First-principles data

Within DFT-PBEsol, a neutral interstitial He atom in tetragonal AgPd3Ti2 (space group #123) (24-atom cell, from the pure elements) is found to have an energy of formation of 3.37 eV. A Ga atom occupying an Al lattice site (8-fold site) in orthorhombic Al3Pd5 (space group #55) (1 in 12) was studied in DFT-HSE06, where its DOS near EF (about ±0.4 eV) equals 0.271 states/eV per atom. In experiments on undoped MoO3 (orthorhombic layered, Pnma), the band gap is 3.0 eV. Within r2SCAN+rVV10, a Pd atom occupying a Mo lattice site in α-MoO3 (space group #62) (12.5% Pd) is found to have a calculated maximum bandgap in the neighbourhood of the Fermi energy of 0.313 eV and a calculated ε(lowest unoccupied) − ε(highest occupied) of 0.313 eV. The (110) surface of LaPtAuGa2 (space group P4/nmm) (4.4 Å film) was studied in DFT-HSE06, where its E_vac − EF equals 3.34 eV. The (11-20) surface of YCu2As2 (space group P-3m1) (6.0 Å film) was studied in DFT-HSE06, where its E_vac − EF equals 4.53 eV. trigonal TaHf2S5Te (space group #156) was studied in DFT-r2SCAN, where its DOS near EF (about ±0.4 eV) equals 0.323 states/eV per atom. Within DFT-r2SCAN, the (010) surface plane of orthorhombic SrLiAs (space group #62) (6.7 Å film) is found to have a surface formation energy of 0.74 J/m². The (001) surface plane of orthorhombic RuMo5Nb6 (space group #71) (6.8 Å film) was studied in DFT-HSE06, where its calculated band gap equals 0.00 eV. The (010) surface plane of monoclinic Ti2FeSi2 (space group #12) (7.5 Å film) was studied in r2SCAN+rVV10, where its total magnetic moment per atom equals 0.43 μB/atom. The (001) surface plane of orthorhombic Zr2HfSc (space group #62) (12.8 Å film) was studied in DFT-HSE06, where its calculated band gap equals 0.00 eV. C substituting for N (site 3 of 3) in B3N2P (space group C222) (1 in 8) was studied in SevenNet-l3i5 (machine-learned potential), where its substitution energy E_sub equals 1.51 eV. A two-dimensional crystal of triclinic VHgO3 (space group #2) (2 layers) was studied in HSE06+D3(BJ), where its calculated direct band gap equals 3.111 eV and its harmonic average of the effective mass of holes over crystal directions equals 0.837 m0.